Computed values

CrNiP [P$\bar{6}$2m]; rVV10; net magnetic moment μ 0.79 Bohr magnetons per atom [experiment: CrNiP (Pnma): net moment = 0.272 μB/atom (with 9.7% by weight of a second CrNiP phase, at 4.2 K, from an Arrott plot of magnetisation, on a polycrystal)]
CoGa$_2$Se$_4$ [I$\bar{4}$2m], cell parameters taken from MnGa$_2$Se$_4$; DFT-LDA; net magnetic moment μ 0.00 Bohr magnetons per atom
Pd5CdAs [P4/mmm]; PET-MAD-S 1.6 (machine-learned potential); ΔH$_f$ -0.42 eV per atom
SrSF$_6$ [C2], cell parameters taken from BaSF$_6$; GGA-PBEsol; lowest zone-center optical phonon frequency (negative if imaginary) 39.86 1/cm; mean electronic dielectric constant ε$_∞$ 2.255; isotropically averaged refractive index n(λ → ∞) 1.502
manganese selenogallate [I$\bar{4}$2m]; DFT-LDA; maximum local spin moment 4.000 μB [experiment: MnGa2Se4 (I-4): ordered moment = 4.8 μB (for Mn, neutron powder diffraction at 4.2 and 3 K)]
PoTe$_3$Se$_8$ [C2]; r²SCAN (remark: doubtful: it includes the strain energy of another functional's geometry); mixing energy relative to TeSe$_2$ and PoSe$_2$ in the C2 structure 4.264 meV/atom
tungsten triselenide [Pm$\bar{3}$m], ε$_{biax}$ = +0.8% in the (001) plane; r²SCAN; calculated electronic band gap 0.00 eV
PtNi$_5$ [P$\bar{6}$m2], ε$_{biax}$ = -1.5% in the (0001) plane; PBEsol+SOC; calculated electronic band gap 0.00 eV